crystal  symmetry  system  method  remark  ω_max(Γ) [cm⁻¹]  experiment
tin(IV) sulfide (SnS₂)  -  2D sheet, +4.5% biaxial strain in its plane  PET-MAD-S 1.6 (machine-learned potential)  without LO-TO splitting  338  -
Ni₂SeO  P4/mmm  -  PW91  doubtful; without LO-TO splitting  317  -
Pb₂TiSnO₆  Amm2  -  SevenNet-0 (machine-learned potential)  without LO-TO splitting  750  -
Rh₃Si₂  P3̄m1  -1% biaxial strain in the (0001) plane  r2SCAN meta-GGA  without LO-TO splitting  380  -
zinc(II) oxide (ZnO)  -  2D sheet  DFT (PBEsol)  without LO-TO splitting  408  -
GeBiSbSe₄  -  2D sheet  DFT (PBEsol)  without LO-TO splitting  204  -
KTlCl2  P-3m1  -  SevenNet-l3i5 (machine-learned potential)  without LO-TO splitting  146  -
tungsten disulphide (WS₂)  P6₃/mmc  -  PET-OMat-S+D3(BJ) (machine-learned potential)  without LO-TO splitting  436  highest zone-centre phonon 438 cm⁻¹ (at 300 K, by infrared reflectance, on a pressed pellet)
cubic rubidium sulphide  -  -3% biaxial strain in the (001) plane, other dimensions held  DFT (PBE)  without LO-TO splitting  157  -
GeHfO4  Cmmm  -  SevenNet-0 (machine-learned potential)  without LO-TO splitting  767  -
TaVGe₂  R3̄m  -  PET-OMat-S (machine-learned potential)  not the ground state; without LO-TO splitting  270  -
NbP  I41md  +1% biaxial strain in the (001) plane  MACE-MPA-0 (machine-learned potential)  without LO-TO splitting  275  unstrained NbP (non-centrosymmetric body-centred tetragonal (NbAs type), I41md): highest zone-centre phonon 389.2 cm⁻¹ (single crystal, 300 K, polarized micro-Raman)
B2 ScRu  Pm3̄m  -3.6% uniaxial strain along [001], other dimensions held  DFT (PBE)  without LO-TO splitting  224  -
InAlN₂  Pmn2₁  at 4.5 GPa  DFT (PBE)  without LO-TO splitting  732  -
alpha-titanium  P6₃/mmc  +1.5% uniaxial strain along [1-100]  PET-OMAD-S (machine-learned potential)  without LO-TO splitting  225  -
trigonal tellurium  -  +2% biaxial strain in the (0001) plane, other dimensions held  DFT (PBEsol)  without LO-TO splitting  126  unstrained Te (P3221): highest zone-centre phonon 142 cm⁻¹ (Raman)